Computed values

According to PBE, Pt2GeSi (Pmma) has a volume per atom of 16 A^3/atom.
At the HSE06@PBE level, NaBiS2 (R-3m) shows a calculated smallest direct gap of 2.253 eV. In the lab, NaBiS2 (alloy, Fm-3m) shows a band gap of 1.4 eV (nanostructure, optical absorption).